formula, symmetry, system, measured, theory, remark, result
trigonal scandium indium nitride Sc₂InN₃, P-3m1, "-3.6% biaxial strain parallel to (0001), zero out-of-plane strain", -, LAK, -, calculated minimum vertical band gap 2.475 eV
bismuthinite (Bi₂S₃), -, [001] axis strained uniaxially by -2.4%, -, rVV10, -, lowest optical-branch frequency at the BZ center (negative for an imaginary mode) 15.03 cm⁻¹
Ta4Ti3, P6/mmm, -, -, r2SCAN, -, lowest optical-branch frequency at the BZ center (negative for an imaginary mode) 50.13 cm⁻¹
cubic cesium potassium gold fluoride Cs₂KAuF₆, Fm-3m, constrained to the Cs₂KCuF₆ lattice, -, HSE06, "doubtful: the cells may be in different spin or electronic states, so their differences needn't come from the stated change; without LO-TO splitting", highest optical phonon frequency at Γ 518 cm⁻¹
LiBeP, P63/mmc, -, LiBeP (P4/nmm): volume 13.15 Å³/atom (diffraction), MACE-MPA-0 (machine-learned potential), -, cell volume per atom 11.4 Å3/atom
hexagonal Mo-Al compound Mo₄Al₃, P6/mmm, -, -, r2SCAN, -, DOS near EF (about ±0.2 eV) 0.548 states/eV per atom
triclinic MnPSe₄, P-1, -, -, r²SCAN+SOC, -, magnetization M 0.40 μB/atom
tetragonal KMg₄SbBi₂, P4/mmm, -, -, r2SCAN, doubtful, static relative permittivity 16.9